Calculated properties

- Ge4Te3Se in R3m: PET-OMAD-S (machine-learned potential) average volume per atom 25 Å³/atom
- TaTiSi4 in F222, no. 22: SevenNet-l3i5 (machine-learned potential) average volume per atom 15 Å³/atom
- vacancy-ordered double perovskite cesium chlorostannate in Fm-3m, no. 225: GGA-PBEsol average volume per atom 31 Å³/atom; vs expt.: volume = 30.97 Å³/atom (diffraction)
- Ti3Pb2BaO9 in P3m1, no. 156: GGA-PBE average volume per atom 13 Å³/atom